DFT results

DFT (r2SCAN) gives t-Se a bulk modulus of 14 GPa. Experiment gives it a bulk modulus of 9.27 GPa (hexagonal, piston displacement).
DFT (LDA) predicts that open-framework Si (Si24) (Cmcm) has a bulk modulus of 84 GPa. Measurements on Si (Cmcm) find a bulk modulus of 91 GPa (powder, synchrotron X-ray diffraction in a diamond anvil cell).
DFT-PBEsol gives orthorhombic Al2GaP2Sb (Imm2) a bulk modulus of 73 GPa.
DFT-PBE gives rhombohedral ZnSiSe3 (R3c) a bulk modulus of 61 GPa.
DFT (r2SCAN) gives YPtSb (F-43m) a bulk modulus of 108 GPa.
MACE-MPA-0 (machine-learned potential) predicts that tetragonal ordered In0.2Ga0.8P (I-4) has a bulk modulus of 78 GPa.
PET-OMAD-S (machine-learned potential) gives monoclinic Sn2Si4C5Ge (Cm) a bulk modulus of 151 GPa.
PET-OMat-S (machine-learned potential) gives hexagonal CuIr (P-6m2) a bulk modulus of 222 GPa.
revPBE predicts that rock-salt TaC (Fm-3m) has a bulk modulus of 318 GPa. In experiments on TaC (Fm-3m), the bulk modulus is 330 GPa.
MACE-MPA-0 (machine-learned potential) gives tetragonal Cu2SiO4 (I41/amd) (remark: doubtful: it relaxed to a cell whose proportions differ from the given one's by over 8%) a bulk modulus of 88 GPa.
DFT (LDA) predicts that rock salt InN (Fm-3m) (on the lattice of ScN) has a bulk modulus of 336 GPa. In the lab, unstrained InN (rocksalt, Fm-3m) shows a bulk modulus of 170 GPa.
DFT (LDA) gives FeAs2 (Pnnm) (on the lattice of RuAs2) a bulk modulus of 89 GPa.
DFT (LDA) predicts that rhombohedral BiSb3Se6 (R3m) has a bulk modulus of 48 GPa.
DFT-PBEsol predicts that cubic Cu3As (Pm-3m) (remark: doubtful) has a bulk modulus of 142 GPa.
PET-OMat-S (machine-learned potential) predicts that monoclinic Nb5TiC5 (Cm) has a bulk modulus of 228 GPa.
DFT-PBE predicts that cubic BaTiO3 (Pm-3m) (started as Pmmm) has a bulk modulus of 163 GPa. Experiment gives it a bulk modulus of 200 GPa (cubic perovskite).
DFT-PBE predicts that Ge-I has a bulk modulus of 59 GPa. When Ge (Fd-3m) is measured, the bulk modulus is 75 GPa (diamond, single crystal, adiabatic).
PET-MAD-S 1.6 (machine-learned potential) gives tetragonal NbWGe2Si2 (P4mm) a bulk modulus of 166 GPa.
rev-vdW-DF2 gives 2H-WSe2 a bulk modulus of 48 GPa. When it is measured, the bulk modulus is 72 GPa.
EAM (force field) predicts that cubic Ag2Mg (Fd-3m) has a bulk modulus of 79 GPa.
DFT (LDA) predicts that simple cubic Bi has a bulk modulus of 55 GPa. Experimentally, Bi (R-3m) has a bulk modulus of 31.5 GPa (300 K).
DFT-PBEsol gives cubic ZnTi3 (Pm-3m) (on the lattice of Ti3Au) a bulk modulus of 101 GPa.
DFT (r2SCAN) gives ilmenite-type ZnGeO3 a bulk modulus of 195 GPa.
DFT-PBEsol gives tetragonal PtGeSeTe (P4/mmm) a bulk modulus of 96 GPa.
DFT (LDA) predicts that tetragonal SnSi5 (I-4m2) has a bulk modulus of 85 GPa.
DFT-PBEsol gives orthorhombic Sn8AuCo (C222) a bulk modulus of 68 GPa.
DFT (r2SCAN) predicts that rutile TiO2 (P42/mnm) has a bulk modulus of 235 GPa. As measured, TiO2 (P42/mnm) has a bulk modulus of 203 GPa (rutile, isothermal, pressure derivative assumed 4, static compression).
DFT-PBE gives rhombohedral Sn2ZnCdO6 (R3) a bulk modulus of 128 GPa.
SevenNet-l3i5 (machine-learned potential) gives CoPt2NiGe4 (Pm) a bulk modulus of 145 GPa.
EAM (force field) gives trigonal NiCuCo (P3m1) a bulk modulus of 155 GPa.
DFT-PBE predicts that rock salt LaN (Fm-3m) has a bulk modulus of 123 GPa. Measurements on it find a bulk modulus of 135.5 GPa (powder, high-pressure XRD).
SevenNet-0 (machine-learned potential) gives cubic CdRbF3 (Pm-3m) (on the lattice of RbMnF3) a bulk modulus of 100 GPa. In the lab, unstrained CdRbF3 (perovskite (cubic), Pm-3m) shows a bulk modulus of 61.4 GPa (298 K, adiabatic, ultrasonic pulse).